wurtzite CdS (P63mc) was studied in PBE+D3(BJ), where its volume equals 25.2 Å³ per atom. When it is measured, the volume is 25.12 Å³/atom (diffraction).
Within mBJ, the lanthanum yttrium indium oxide LaYIn2O6 (P3m1) is found to have a mean electron effective mass of 0.48 electron masses.
Cd3S2Se (P3m1) (-1% biaxial strain in the (0001) plane) was studied in DFT (PBE), where its lattice constant a equals 4.213 Å, its lattice constant c equals 10.53 Å, its density equals 4.929 g/cm³, its mean distance to the nearest neighbour equals 2.579 Å, its shortest distance from S to its first shell of neighbours equals 2.560 Å and its longest distance from S to its first shell of neighbours equals 2.576 Å.
intermetallic TaW6Mo (P2/m) was studied in PET-OMAD-S (machine-learned potential), where its bulk modulus equals 275 GPa.
the potassium bismuth tin oxide KBiSn2O6 (Amm2) (at 8 GPa) was studied in PET-OMAD-S (machine-learned potential), where its volume equals 12.9 Å³ per atom.
the tantalum niobium oxide TaNbO5 (P21/m) was studied in HSE06@PBE, where its calculated smallest direct gap equals 4.646 eV.
Within revPBE, NbAu7 (Im-3m) is found to have a formation energy of 0.18 eV per atom.
An ultrathin sheet of TlLuAsCl was studied in DFT (PBEsol) (remark: doubtful), where its ionization potential equals 4.95 eV.
Within DFT (PBE), intermetallic Y2Ni5Cu5 (Pmmm) is found to have a volume of 14.2 Å³ per atom.
Ga2B3N4As (R3m) (+1.2% biaxial strain in the (0001) plane) was studied in PBE+D3(BJ), where its volume equals 9.7 Å³ per atom.
C15 CaAl2 (Fd-3m) was studied in vdW-DF-cx, where its formation energy equals -0.39 eV per atom. In the lab, CaAl2 (Fd-3m) shows a formation enthalpy of -100 kJ/mol, or -0.346 eV/atom.
Within PBE+U, RbNiCl3 (P63/mmc) is found to have a net magnetic moment of 0.40 μB per atom.
beta-SnSe (+2% biaxial strain in the (010) plane) was studied in rev-vdW-DF2 (remark: without LO-TO splitting), where its highest zone-center phonon frequency equals 164 cm⁻¹.
Within PBE+D3, ordered In0.5Al0.5P (Pmc21) is found to have a calculated smallest direct gap of 1.681 eV. As measured, In0.5Al0.5P (zincblende random alloy, F-43m) has a smallest direct gap of 2.6 eV (film, low-temperature optical absorption).
Within DFT-LDA, MgTiO3 (I4/mcm) is found to have a calculated band gap of 2.05 eV. Experimentally, MgTiO3 (geikielite, R-3) has a band gap of 3.7 eV.
Within DFT (PBE), the cadmium manganese telluride CdMnTe2 (R3m) (-1.5% uniaxial strain along [11-20]) (remark: not the ground state) is found to have a lattice constant c of 22.38 Å, a density of 5.172 g/cm³, a mean distance to the nearest neighbour of 2.767 Å, a shortest distance from Te to its first shell of neighbours of 2.728 Å, a longest distance from Te to its first shell of neighbours of 2.862 Å and a mean transverse strain of 0.516 %.
Within DFT (PBE), MgZn4S5 (R3m) (+0.5% biaxial strain in the (0001) plane) is found to have a strain normal to the (0001) plane of -0.305 %.
Within DFT (PBE), the indium gallium oxide InGaO3 (R-3c) is found to have a lowest optical phonon at the zone centre (negative if imaginary) of -161.6 cm⁻¹.
Within PET-MAD-S 1.6 (machine-learned potential), the tantalum tungsten titanium carbide Ta4WTiC6 (C2/m) (+2.4% biaxial strain in the (100) plane) is found to have an energy relative to the unstrained cell of 15.55 meV/atom and a mean in-plane stress, positive in tension of 9.579 GPa.
Within PET-MAD-S 1.6 (machine-learned potential), Ag5PS4Cl2 (Amm2) (+2.25% shear strain between [001] and [100]) is found to have an energy relative to the unstrained cell of 0.405 meV/atom and a shear stress of 0.247 GPa.
ordered Mn3Sn0.5Ge0.5 (P4/mmm) (+1% uniaxial strain along [100]) was studied in DFT (PBE) (remark: not the ground state), where its lattice constant c equals 3.554 Å, its density equals 8.133 g/cm³, its mean distance to the nearest neighbour equals 2.594 Å, its shortest distance from Sn to its first shell of neighbours equals 2.694 Å, its longest distance from Sn to its first shell of neighbours equals 2.747 Å and its mean transverse strain equals -0.330 %.
ordered Ta0.5Nb0.5C (P-6m2) (+0.75% biaxial strain in the (0001) plane) was studied in RPBE, where its density of states within about 0.2 eV of the Fermi level equals 0.848 states/eV per atom.
ordered KCl0.75Br0.25 (R-3m) was studied in DFT (r2SCAN), where its formation energy equals -2.20 eV per atom.
Within WC, ordered Sn0.25Si0.25Ge0.5 (P-4m2) (+1.2% uniaxial strain along [001]) is found to have an energy relative to the unstrained cell of 0.792 meV/atom and a uniaxial stress, positive in tension of 0.835 GPa.
the rubidium lanthanum tin oxide RbLaSn2O6 (P4/mmm) (-0.75% biaxial strain in the (100) plane) was studied in DFT (PBEsol), where its mean electron effective mass equals 0.21 electron masses.
Cr2SbTe (P-6m2) was studied in DFT-LDA, where its density of states within about 0.2 eV of the Fermi level equals 0.693 states/eV per atom, its mean Fermi velocity equals 3.612 10⁵ m/s, its spin polarisation near the Fermi level equals 25.68 % and its largest spin moment on one atom equals 2.703 μB.
Within WC, the zirconium titanium chromium nitride Zr2Ti2CrN5 (Immm) (+4.5% uniaxial strain along [100]) is found to have a density of states within about 0.2 eV of the Fermi level of 0.412 states/eV per atom, a spin polarisation near the Fermi level of 5.68 % and a largest spin moment on one atom of 2.399 μB.
ordered MoS0.25Se1.75 (Cm) was studied in GFN1-xTB (tight binding) (remark: doubtful: it relaxed to a cell whose proportions differ from the given one's by over 8%), where its calculated band gap equals 0.95 eV.
Within Tersoff (force field), Ge3Si (P-6m2) (+2% uniaxial strain along [0001], other dimensions held) is found to have an energy relative to the unstrained cell of 4.572 meV/atom and a uniaxial stress, positive in tension of 3.277 GPa.
Within optB88-vdW, C15 Zn2Zr is found to have a volume of 16.8 Å³ per atom. When Zn2Zr (Fd-3m) is measured, the volume is 16.86 Å³/atom (diffraction).
Within DFT (PBE), Na2H2OSe (Pm) (remark: doubtful) is found to have a hole mass (harmonic mean over directions) of 0.953 m_e.
Within MACE-MPA-0+D3(BJ) (machine-learned potential), the lanthanum scandium ruthenium oxide LaSc2RuO6 (R3) (remark: without LO-TO splitting) is found to have a highest zone-center phonon frequency of 588 cm⁻¹.